According to TM, AgInSe2 [R-3m] ((11-20) plane strained biaxially by +1.5%, remaining dimensions unchanged) has a calculated band gap Eg of 0.00 eV. As measured, unstrained AgInSe2 (chalcopyrite, I-42d) has a band gap of 1.24 eV (direct).
According to HSE, InGa5Al2As8 [R3m] has a calculated band gap Eg of 1.02 eV.
According to AM05, TaNO [C2/m] has a calculated band gap Eg of 2.18 eV. When it is measured, the optical gap is 2.15 eV (roughly, at an unstated temperature).
At the LDA level, CuAl2Se3Br [Cm] shows a calculated band gap Eg of 1.13 eV.
At the HSE level, Cd2HfO4 [C2/m] (+1.5% biaxial strain in the (001) plane) shows a calculated band gap Eg of 3.14 eV.
At the HSE06+D3(BJ) level, I8BrCl3 [P1] (biaxial ε∥ = -1.5%, (100) plane) shows a calculated band gap Eg of 2.34 eV.
At the SG4 level, HgCN2 [P21/c] (uniaxial strain ∥ [001]: -2.4%) shows a calculated band gap Eg of 1.93 eV.
According to rSCAN, Ta2Si [I4/mcm] has a calculated band gap Eg of 0.00 eV. In the lab, it shows a band gap of 0 eV (metallic, no gap).